Simulation summary

Hf2TiSe6 in P-31m, #162
functional: HSE06+D3
theoretical smallest valence-to-conduction band gap at the same k-point: 1.422 eV

RbKNaSb (10-10) surface in P-3m1, #164, 9.7-Å-thick slab
functional: HSE
theoretical smallest valence-to-conduction band gap at the same k-point: 0.425 eV

Ga2AsBi (110) surface in I-42d, #122, 6.4-Å-thick slab
functional: HSE
theoretical smallest valence-to-conduction band gap at the same k-point: 0.818 eV

ordered InP0.2As0.8 (010) surface in Imm2, #44, 10.7-Å-thick slab
functional: GW (G0W0 from r2SCAN)
theoretical smallest valence-to-conduction band gap at the same k-point: 1.658 eV

MoSeTe in P63mc
functional: sX-LDA
theoretical smallest valence-to-conduction band gap at the same k-point: 1.414 eV

In3SeF7 in P3m1, sheet, 1 layer
functional: HSE06+D3
theoretical smallest valence-to-conduction band gap at the same k-point: 4.332 eV

CsPbCl2Br (101) surface in P4/mbm, #127, 9.4-Å-thick slab
functional: optB86b-vdW
theoretical smallest valence-to-conduction band gap at the same k-point: 3.172 eV
lab value: bulk CsPbCl2Br (alloy, Pnma): band gap = 2.88 eV

ordered Mg0.2Zn0.8O (010) surface in Immm, #71, 4.3-Å-thick slab
functional: HISS
theoretical smallest valence-to-conduction band gap at the same k-point: 3.572 eV
lab value: Mg0.2Zn0.8O (alloy, Fm-3m): smallest direct gap = 4.73 eV (film, abstract says band gap)

Ta2WMoO11 in R3m, #160, freestanding sheet, layer count 2
functional: HSE
theoretical smallest valence-to-conduction band gap at the same k-point: 4.173 eV

ordered Cd0.25Zn0.75Se0.5Te0.5 (11-20) surface in P3m1, #156, 8.4-Å-thick slab
functional: HSE
theoretical smallest valence-to-conduction band gap at the same k-point: 2.543 eV

BaNb2O6 (barium metaniobate) in C2/m, #12
functional: HSE
theoretical smallest valence-to-conduction band gap at the same k-point: 5.215 eV
lab value: BaNb2O6 (C2221): band gap = 3.77 eV (powder, diffuse reflectance)

SrHN in I4mm, #107
functional: HISS
theoretical smallest valence-to-conduction band gap at the same k-point: 3.743 eV

ordered Mg0.4Zn0.6S0.8Te0.2 in R3m, #160
functional: HSE12+SOC
theoretical smallest valence-to-conduction band gap at the same k-point: 1.115 eV

SrMg2I6 in C2/m, #12, freestanding sheet, 1 ML
functional: rev-vdW-DF2
theoretical smallest valence-to-conduction band gap at the same k-point: 3.541 eV

AcOH (10-10) surface in R-3m, #166, 4.8-Å-thick slab
functional: HISS
theoretical smallest valence-to-conduction band gap at the same k-point: 2.725 eV

Ag2SnTe3 (010) surface in Fdd2, #43, 20.3-Å-thick slab
functional: PBEsol+D3(BJ)
theoretical smallest valence-to-conduction band gap at the same k-point: 0.148 eV

Mg2CuInS4 in I-42m, (100) surface, 8.4 Å film
functional: HSE
theoretical smallest valence-to-conduction band gap at the same k-point: 2.448 eV

Na4SnSe4 in P-421c, (001) surface, 3.6 Å film
functional: HSE
theoretical smallest valence-to-conduction band gap at the same k-point: 2.809 eV

Al5NP3As (010) surface in Imm2, #44, 5.7-Å-thick slab
functional: HSE12
theoretical smallest valence-to-conduction band gap at the same k-point: 0.942 eV

MgLu2TiO6 (010) surface in P2_1/c, #14, 5.5-Å-thick slab
functional: HSE03
theoretical smallest valence-to-conduction band gap at the same k-point: 4.419 eV

In8Te2Se3S3 in Cm, sheet, 2 layers
functional: rVV10
theoretical smallest valence-to-conduction band gap at the same k-point: 0.662 eV

CaLaCuTe3 (001) surface in P2_1/m, #11, 9.6-Å-thick slab
functional: HSE
theoretical smallest valence-to-conduction band gap at the same k-point: 1.532 eV

CaNb2O6 (calcium metaniobate) in C2/m, #12
functional: HSE
theoretical smallest valence-to-conduction band gap at the same k-point: 5.368 eV
harmonic average of the effective mass of holes over crystal directions: 1.372 m₀

InSbGeTe4 in R3m, #160, freestanding sheet, 1 ML
functional: HSEsol
theoretical smallest valence-to-conduction band gap at the same k-point: 1.114 eV

ordered InTe0.5Se0.5 in Cm, #8, freestanding sheet, layer count 2
functional: r2SCAN+D4
theoretical smallest valence-to-conduction band gap at the same k-point: 1.721 eV

KTiS2 (11-20) surface in R3m, #160, 7.1-Å-thick slab
functional: r²SCAN
theoretical smallest valence-to-conduction band gap at the same k-point: 0.355 eV

BaMoO4 (barium molybdate(VI)) in P2_1/m, #11, (100) facet, 13.8-Å-thick slab
functional: r²SCAN
theoretical smallest valence-to-conduction band gap at the same k-point: 4.594 eV
lab value: bulk BaMoO4 (scheelite, I41/a): optical gap = 4.47 eV (powder, ball-milled 30 min at 850 rpm, crystallite size 27 nm, UV-Vis absorption)

Tl4InBr5 (100) surface in I4/m, #87, 15.5-Å-thick slab
functional: HSE12s+SOC
theoretical smallest valence-to-conduction band gap at the same k-point: 2.440 eV

Mg2C3 (dimagnesium tricarbide) in Pnnm, #58, (001) facet, 9.3-Å-thick slab
functional: AM05
theoretical smallest valence-to-conduction band gap at the same k-point: 1.125 eV

Lu2Te3 (lutetium sesquitelluride) in Fddd, #70, (010) facet, 11.9-Å-thick slab
functional: GGA-PBEsol
theoretical smallest valence-to-conduction band gap at the same k-point: 0.626 eV

GeO (germanous oxide) in Imm2, #44, freestanding sheet, 1 ML
functional: GLLB-SC
theoretical smallest valence-to-conduction band gap at the same k-point: 4.850 eV

TeSe2 in C2, sheet, 2 layers
functional: GW (G0W0 from r2SCAN)
theoretical smallest valence-to-conduction band gap at the same k-point: 2.890 eV